Simulation summary

compound  symmetry  system  observed  functional  remark  result
ordered GeTe<sub>0.5</sub>Se<sub>0.5</sub>  -  isolated sheet  -  LDA  -  enthalpy of formation 0.00 eV/atom
Mo<sub>4</sub>S<sub>6</sub>SeTe  -  isolated sheet  -  RPBE  doubtful  ionisation energy 5.90 eV
ordered Cd<sub>0.75</sub>Zn<sub>0.25</sub>O  C2/m, No. 12  (010) face, thickness t = 4.9 Å  -  PBEsol  -  ionisation energy 5.01 eV
MgNP<sub>3</sub>Si<sub>2</sub>Zn  P1, No. 1  -  -  r2SCAN  doubtful: it includes the strain energy of another functional's geometry  enthalpy of formation -0.54 eV/atom
B<sub>2</sub>Y  -  film with its surfaces parallel to the (11-20) planes, thickness ~12 Å, Hf replacing the outermost Y atoms  -  r2SCAN  -  WF 4.13 eV
orthorhombic NiSiTi  -  (001) face, thickness t = 14.1 Å  -  LDA  doubtful: it includes the strain energy of another functional's geometry  surface energy γ 3.23 J m⁻²
ordered In<sub>0.5</sub>Ga<sub>0.5</sub>Sb  P3m1, No. 156  (11-20) face, thickness t = 4.4 Å  -  PBEsol  -  average nearest-neighbour interatomic distance 2.647 angstrom; film thickness (nucleus to nucleus) 3.021 angstrom; minimum distance between any two atoms 2.604 angstrom
MoGeSi  P21/m  -  -  PBEsol  -  DOS near E<sub>F</sub> (about ±0.4 eV) 0.133 states/eV per atom
ordered Si<sub>3.5</sub>Ge<sub>0.5</sub>C<sub>3</sub>  Cm, No. 8  -  -  PET-OMat-S (machine-learned potential)  -  enthalpy of formation -0.06 eV/atom
Sn3SiGe4  P3m1  neutral Ge vacancy (site 2 of 4), 32-atom cell  -  PBE  -  DOS near E<sub>F</sub> (about ±0.4 eV) 0.234 states/eV per atom
Al<sub>2</sub>NP  P3m1, No. 156  (11-20) face, thickness t = 5.2 Å  -  HSE06  -  electron affinity χ 3.63 eV
BN  F-43m  -  band gap = 6.4 eV (zincblende, 300 K, indirect)  LDA  -  theoretical E<sub>gap</sub> 4.41 eV
CHf<sub>3</sub>N<sub>2</sub>  I4/mmm, No. 139  (110) face, thickness t = 6.9 Å  -  r2SCAN  -  surface energy γ 1.72 J m⁻²
CaGa<sub>4</sub>O<sub>7</sub>  C2/c, No. 15  neutral vacant O site (site 4 of 4), 24-atom host supercell  -  PBE0@PBE  -  theoretical max. energy gap near E<sub>F</sub> 4.185 eV; theoretical energy gap between occupied and unoccupied states 4.185 eV
cotunnite-type Cl<sub>2</sub>Sn  -  -  band gap = 3.9 eV (300 K, diffuse reflectance)  MS2  -  theoretical max. energy gap near E<sub>F</sub> 3.243 eV; theoretical energy gap between occupied and unoccupied states 3.243 eV
Si<sub>2</sub>Zr  Cmcm, No. 63  (001) face, thickness t = 3.7 Å  -  r²SCAN+rVV10  doubtful: it includes the strain energy of another functional's geometry  surface energy γ 1.82 J m⁻²